First-principles data

We ran r²SCAN on SnSi$_2$ [Imma, #74] and found that its computed electronic band gap is 0.0 eV.
We ran r²SCAN on NbSi$_5$C$_6$ [P3m1, #156] (-1.6% biaxial strain in the (0001) plane) and found that its computed electronic band gap is 0.0 eV.
We ran LDA on BaMgOS [Cmcm] and found that its computed electronic band gap is 2.4 eV.
We ran rev-vdW-DF2 on Ge2Si [I-4m2] (+2% biaxial strain in the (110) plane) and found that its computed electronic band gap is 0.2 eV.
We ran PBEsol on Ti$_3$W$_2$Al$_{11}$ [P4mm, #99] (-0.8% uniaxial strain along [110]) and found that its computed electronic band gap is 0.0 eV.
When cubic perovskite CsPbBr$_3$ is calculated with PBEsol+D3(BJ), the computed electronic band gap is 1.6 eV.
When mullite-type Bi$_2$Al$_4$O$_9$ (+4.5% shear strain between [001] and [010]) is calculated with HSE06@PBE, the computed electronic band gap is 4.0 eV.
We ran HSEsol on Y$_2$GaInN$_4$ [I$\bar{4}$m2, #119] (on the lattice of Y2ScInN4) and found that its computed electronic band gap is 1.8 eV.
When ordered WS$_{1.75}$Se$_{0.25}$ [P3m1, #156] is calculated with PBE+D3(BJ), the computed electronic band gap is 0.8 eV.
When Co$_2$SiO$_4$ [Fd$\bar{3}$m, #227] (no spin) is calculated with PBE, the computed electronic band gap is 0.0 eV.
We ran LDA on NiAs-type NiS (+0.75% uniaxial strain along [1-100]) and found that its computed electronic band gap is 0.0 eV. Experimentally, unstrained NiS (hexagonal NiAs-type, low-temperature phase, P63/mmc) has a band gap of 0.15 eV (single crystal, optical reflectivity).
We ran LDA on IrCu2Al3 [Fmm2] (at 6 GPa) and found that its computed electronic band gap is 0.0 eV.